DFT results

ordered Hf0.25Ti0.75Si0.5Ge0.5 in #6 | PET-OMAD-S (machine-learned potential) | K_0 137 GPa
zirconium germanate in #11 | SevenNet-l3i5 (machine-learned potential) | K_0 89 GPa; vs experiment: ZrGeO4 (I41/a): bulk modulus 238 GPa (high-pressure angle-dispersive powder X-ray diffraction)